First-principles data

Formula, Symmetry, System, Method, Remark, Result, expt.
trigonal WVS2Se2, P3m1, -, PBE+D3(BJ), -, density 6.957 g/cm³; mean distance to the nearest neighbour 2.430 Å; lattice constant a 3.216 Å; lattice constant c 24.34 Å; mean distance from the W site to its 6 nearest neighbours 2.498 Å, -
rhombohedral Sc3AlN4, R-3m, -, PBEsol, -, formation energy -1.87 eV per atom, -
orthorhombic TiWO5, Amm2, +3% biaxial strain in the (010) plane, LDA, -, volume 13.2 Å³ per atom, -
L12 Fe3Ga, Pm-3m, spins ferromagnetic, PBE, -, magnetic moment 1.72 μB per atom, -
rhombohedral Li4AuCuSb2, R3m, -, mBJ, -, hole mass (harmonic mean over directions) 0.147 m_e, -
hexagonal HfZrN2, P-6m2, "+1% uniaxial strain along [1-100], other dimensions held", PBE, -, mean distance to the nearest neighbour 2.283 Å; shortest distance from N to its first shell of neighbours 2.277 Å; longest distance from N to its first shell of neighbours 2.314 Å, -
cubic PbZr3O4F6, Fm-3m, at 12 GPa, HSE06@PBE, -, calculated band gap 3.95 eV, -
orthorhombic Sc3Zr2N3O4, Immm, -, PBEsol, -, density 4.504 g/cm³; mean distance to the nearest neighbour 2.039 Å; lattice constant a 3.791 Å; lattice constant b 4.231 Å; lattice constant c 19.46 Å; mean distance from the Zr site to its 6 nearest neighbours 2.085 Å, -
In4PAsSb2, I-4, -0.75% biaxial strain in the (001) plane, PET-OMat-S (machine-learned potential), -, volume 31.8 Å³ per atom, -
tetragonal K2ZrMoO6, P4/mmm, -, PET-OMat-S (machine-learned potential), -, lowest optical phonon at the zone centre (negative if imaginary) -294.5 cm⁻¹, -
monoclinic GeSi5N8, Pm, -1.6% biaxial strain in the (010) plane, SevenNet-0+D3(BJ) (machine-learned potential), -, "energy relative to the unstrained cell 8.759 meV/atom; mean in-plane stress, positive in tension -8.297 GPa", -
monoclinic Na2MoO3, C2/m, -, r²SCAN, -, density 4.751 g/cm³; mean distance to the nearest neighbour 2.084 Å; lattice constant a 5.460 Å; lattice constant b 8.782 Å; lattice constant c 5.792 Å; β of the conventional cell 107.1 °, -
hexagonal Cr3Ge2, P-6m2, -, LDA, without LO-TO splitting, highest zone-center phonon 404 cm⁻¹, -
MgSnO2, I4mm, -, PBE+D3(BJ), -, elastic constant C33 88.83 GPa; elastic constant C44 13.11 GPa; Poisson's ratio (Hill average) 0.354, -
monoclinic TiMoS4, P2/m, +1% biaxial strain in the (001) plane, PBE+D3(BJ), -, "density of states within about 0.2 eV of the Fermi level 0.568 states/eV per atom; energy relative to the unstrained cell 1.772 meV/atom; mean in-plane stress, positive in tension 1.690 GPa", -
Co2NiCu2, R3m, -1.5% biaxial strain in the (0001) plane, LAK, -, density of states within about 0.2 eV of the Fermi level 0.600 states/eV per atom; spin polarisation near the Fermi level -56.43 %; largest spin moment on one atom 1.904 μB, -
cubic Ge3N4, I-43d, -, LDA, -, calculated band gap 1.59 eV, -
trigonal YScIn2Al2N6, P3m1, "+1% uniaxial strain along [0001], other dimensions held", PBEsol, -, "hole mass (harmonic mean over directions) 0.691 m_e; energy relative to the unstrained cell 1.327 meV/atom; uniaxial stress, positive in tension 4.037 GPa", -
Mn2SeTe, P3m1, -, PBEsol, not the ground state, volume 27.4 Å³ per atom, -
MnFe3, C2/m, -, PET-OMat-S (machine-learned potential), -, shear modulus (Hill average) 64.13 GPa; Young's modulus (Hill average) 148.5 GPa; Poisson's ratio (Hill average) 0.158; longitudinal speed of sound in a polycrystal 4.336 km/s; transverse speed of sound in a polycrystal 2.764 km/s; elastic Debye temperature 406.7 K, -
rock-salt ZnS, -, -, PET-OMAD-S (machine-learned potential), -, energy relative to the R3m (form 1) structure 269.7 meV/atom, -
monoclinic CsAuBr3, C2/m, on the lattice of RbAuBr3, HSE06, -, calculated band gap 1.18 eV, "unstrained CsAuBr3 (distorted perovskite, I4/mmm): optical gap = 1.6 eV (optical reflectivity)"
orthorhombic In3GaSb2P2, Cmm2, at 2 GPa, PBEsol, -, calculated band gap 0.00 eV, -
tetragonal Fe6Co6PtNi, P4mm, +1% biaxial strain in the (100) plane, PET-OMat-S (machine-learned potential), -, "energy relative to the unstrained cell 0.980 meV/atom; mean in-plane stress, positive in tension 1.386 GPa", -
chalcopyrite MgSiAs2, -, -, mBJ, -, hole mass (harmonic mean over directions) 0.314 m_e, -
trigonal GaAlCO, P3m1, -, LAK, -, density of states within about 0.2 eV of the Fermi level 0.043 states/eV per atom, -
Ga2AsBi, R3m, -, PBE, -, density 6.157 g/cm³; mean distance to the nearest neighbour 2.572 Å; lattice constant a 4.310 Å; lattice constant c 21.29 Å; mean distance from the Bi site to its 4 nearest neighbours 2.731 Å, -
trigonal Al2InGa3As6, P31m, +1.6% biaxial strain in the (0001) plane, GFN1-xTB (tight binding), -, "energy relative to the unstrained cell 4.515 meV/atom; mean in-plane stress, positive in tension 1.815 GPa", -
rock-salt ZnO, Fm-3m, -0.8% biaxial strain in the (001) plane, PBE+D3(BJ), -, volume 9.9 Å³ per atom, "unstrained ZnO (P63mc): volume = 11.90 Å³/atom (293 K, diffraction)"
LiGaTaP3, Ama2, -, PBEsol, -, formation energy -0.35 eV per atom, -
hexagonal TaReS2Se2, P-6m2, -, rev-vdW-DF2, -, density of states within about 0.2 eV of the Fermi level 0.738 states/eV per atom, -
In2GaAl3N6, P3m1, at 5 GPa, PET-MAD-S 1.6 (machine-learned potential), -, volume 11.9 Å³ per atom, -